DFT results

With PET-MAD-S 1.6 (machine-learned potential), we obtain for Cu2PtIn intermetallic in #139 a frequency of the lowest Γ-point optical mode (negative values denote imaginary frequencies) of 80.95 1/cm.

With DFT (PBEsol), we obtain for Be3CdS2Se2 in R3m a harmonic average of the effective mass of holes over crystal directions of 0.472 mₑ, a G_Hill of 38.75 GPa, a Hill-averaged Young's modulus of 99.04 GPa, a stiffness matrix element C11 of 124.4 GPa and a stiffness matrix element C12 of 41.97 GPa.

With MACE-MPA-0 (machine-learned potential), we obtain for Nb6WPt in I4/mmm a bulk elastic modulus of 228 GPa.

With DFT (PBEsol), we obtain for CuGa3Bi2Te2 (copper gallium bismuth telluride) in #115 a formation energy per atom of -0.07 eV/atom.

With DFT (PBEsol), we obtain for LaPdIrGe2 (lanthanum palladium iridium germanide) in #119 a frequency of the lowest Γ-point optical mode (negative values denote imaginary frequencies) of 92.32 1/cm, a phonon-limited in-plane resistivity ρ_ab at 300 K of 70.62 uOhm cm, a phonon-induced electrical resistivity in the c direction at 300 K of 62.93 uOhm cm, an electron-phonon coupling strength λ of 0.690 and an electronic mean free path at T = 300 K of 2.851 nm.

With MACE-MPA-0 (machine-learned potential), we obtain for Rh3CuAl4 in P4/mmm a mean atomic volume of 13.4 A^3/atom.

Calculations on CsAlC2O6 in R-3 with SevenNet-0 (machine-learned potential) yield a bulk elastic modulus of 46 GPa.

With SCAN0, we obtain for β-AgAlO2 (uniaxial strain ε = +3% along [001]) a calculated band-gap energy of 3.38 eV. As measured, AgAlO2 (Pna21) has an optical gap of 2.95 eV (at an unstated temperature, on a powder).

With r2SCAN meta-GGA, we obtain for monoclinic BaPbO3 in C2/m (on the lattice of SrPbO3) a frequency of the lowest Γ-point optical mode (negative values denote imaginary frequencies) of 48.64 1/cm, an average ε_∞ of 4.700 and an orientationally averaged refractive index in the long-wavelength limit of 2.168.

With DFT (PBEsol), we obtain for A15 Ta3Ge a mean atomic volume of 16.7 A^3/atom.

With HSE06 hybrid DFT, we obtain for ordered Mg0.5Hg0.5Te in #156 (remark: without LO-TO splitting) a top zone-centre optical mode of 264 1/cm.

With r2SCAN+rVV10, we obtain for WOCl4 in #79 (-0.5% equibiaxial strain in (001)) a ΔE vs. the undeformed cell of 0.101 meV/atom and an average in-plane stress (tensile positive) of -0.144 GPa.

Calculations on ScYPt2 intermetallic in #38 with PET-MAD-S 1.6 (machine-learned potential) yield a bulk elastic modulus of 111 GPa.

With HSE06 hybrid DFT, we obtain for Zr2GeN in #194 a formation energy per atom of -1.26 eV/atom.

Calculations on CuIrSiS4 in #74 with DFT (PBEsol) (remark: doubtful) yield an average ε_∞ of 11.20, an average lattice thermal conductivity at 300 K of 20.23 W/(m K), a directionally averaged lattice thermal conductivity at 300 K without isotope scattering of 20.39 W/(m K) and an orientationally averaged refractive index in the long-wavelength limit of 3.347.

Calculations on Fe8Co2AlSn intermetallic in #139 with HSEsol yield a calculated band-gap energy of 0.00 eV.